rock-salt GaTe in Fm-3m, +1.5% biaxial strain in the (001) plane by DFT (LDA) (remark: without LO-TO splitting) → maximum zone-center phonon frequency (no LO-TO splitting) 111 cm^-1; vs experiment: unstrained GaTe (monoclinic layered, C2/m): highest zone-centre phonon = 280 cm⁻¹ (300 K, Raman spectroscopy)
monoclinic Ga2ZnSnN4 in Pm by DFT-PBEsol (remark: without LO-TO splitting) → maximum zone-center phonon frequency (no LO-TO splitting) 684 cm^-1